Within MACE-MPA-0 (machine-learned potential), LiAg2Cd (Fm-3m) is found to have a cell volume per atom of 18 Å³ per atom.
Within PET-OMat-S (machine-learned potential), Ag3In (P-3m1) (+2.4% isotropic strain within the (0001) plane) is found to have a cell volume per atom of 20 Å³ per atom. Measurements on unstrained Ag3In (Pm-3m) find a volume of 17.79 Å³/atom (diffraction).
Ge2InSb3Se8 (C222) was studied in rev-vdW-DF2, where its density of electronic states g(E) within roughly 0.4 eV on either side of the Fermi level equals 0.275 states/eV per atom.
FeB-type LaCu was studied in WC (remark: doubtful), where its density of electronic states g(E) within roughly 0.2 eV on either side of the Fermi level equals 0.701 states/eV per atom.
Within PBE, ZrMoO4F2 (Pmmm) is found to have a cell volume per atom of 16 Å³ per atom.
Within rVV10, Mn2CoNi (Pmmm) (under 4 GPa) is found to have a magnetic moment of 0.0 Bohr magnetons per atom.
Within SevenNet-0 (machine-learned potential), rutile VO2 (P42/mnm) is found to have a cell volume per atom of 10 Å³ per atom. Experimentally, it has a volume of 9.77 Å³/atom (diffraction).
SnSi4Ge5 (Cm) was studied in PBEsol, where its E_f equals 0.0 eV/atom.
Sr2PbTiO6 (Amm2) was studied in LDA, where its average electron effective mass equals 0.63 m_0.
HfNbCr2Mo4 (P4/mmm) (under uniaxial strain of +2% in the [001] direction) was studied in PBEsol (remark: doubtful: the average over energy may be far from the value at the Fermi level itself, and can even change the other way), where its density of electronic states g(E) within roughly 0.2 eV on either side of the Fermi level equals 0.713 states/eV per atom.
Within GW (G0W0@PBEsol), w-BN (P63mc) (-1.2% uniaxial strain along [1-100]) is found to have a calculated smallest valence-to-conduction band gap at the same k-point of 10.22 eV. In the lab, BN (hexagonal (h-BN), P63/mmc) shows a smallest direct gap of 6.4 eV (film, 300 K, photocurrent spectroscopy).
HfSiSe (hafnium silicon selenide) (P4/nmm) (+2% isotropic strain within the (001) plane) was studied in PBE, where its mean in-plane stress (negative in compression) equals 4.235 GPa.